| Compound | Space group | System | Theory | a-axis length [angstrom] | c-axis length [angstrom] | Theoretical density [g/cm3] | Mean distance to the closest neighbouring atom [angstrom] | d_min(Se–first shell) [angstrom] | Maximum first-shell Se–neighbour separation r_max [angstrom] | expt. |
|---|---|---|---|---|---|---|---|---|---|---|
| 1T-SnSe2 | P-3m1 | +1% uniaxial deformation along [1-100] | PBE+D3(BJ) | 3.862 | 5.971 | 5.992 | 2.727 | 2.727 | 2.739 | unstrained SnSe2 (P-3m1): a = 3.807, c = 6.128 Å (diffraction); unstrained SnSe2 (trigonal, P-3m1): density = 6.01 g/cm³ |